Computed values

Crystal & Space group & Theory & Average volume per atom [Å³ per atom] & experiment \\
\hline
B1 aluminum nitride & - & GGA-PBEsol & 8.3 & AlN (P63mc): volume = 10.43 Å³/atom (diffraction) \\
lithium hexafluorohafnate & P-31m & PET-MAD-S 1.6 (machine-learned potential) & 10.9 & volume = 11.06 Å³/atom (293 K, diffraction) \\
MnCoS2 & R-3m & GGA-PBEsol & 13.6 & - \\
Li4Se3S & P3m1 & GGA-PBEsol & 18.0 & - \\
Au3Mg2Zn & P-3m1 & SevenNet-l3i5 (machine-learned potential) & 17.4 & - \\
HfS4Ti & P2_12_12 & GGA-PBE & 20.9 & - \\
L12 Ag3Au & Pm-3m & EAM (force field) & 16.8 & - \\
tetragonal rutile vanadium dioxide & - & GGA-PBEsol & 9.6 & volume = 9.77 Å³/atom (diffraction) \\
CoRuSi2 & P4/mmm & PET-MAD-S 1.6 (machine-learned potential) & 11.4 & - \\
Al2B3InN6 & P31m & PET-MAD-S 1.6 (machine-learned potential) & 8.9 & - \\
2H-SSeW & - & r2SCAN+D3(BJ) & 19.2 & - \\
hexagonal zinc sulfide & - & PET-OMAD-S+D3(BJ) (machine-learned potential) & 18.7 & volume = 19.81 Å³/atom (diffraction) \\